DFT results

When In4GaP5 (space group I-4m2) is calculated with DFT (PBE), the formation enthalpy is -0.26 eV atom⁻¹.

We ran MACE-MPA-0 (machine-learned potential) on TaNbAl6 (space group P4/mmm) (+0.5% (001) biaxial strain) and found that its total energy per atom referenced to zero strain is 0.910 meV per atom and its average in-plane stress (σxx + σyy)/2 (tensile > 0) is 1.875 GPa.

We ran AM05 on W4CS (space group I-4m2) and found that its volume per atom is 13.7 A^3/atom.

In the lab, YPtIn (P-62m) shows a = 7.583 Å. We ran r2SCAN meta-GGA on YPtIn (space group P-62m) and found that its a-axis length is 7.644 Å, its lattice parameter c is 3.861 Å, its calculated density is 10.17 g/cc and its average nearest-neighbour interatomic distance is 2.875 Å.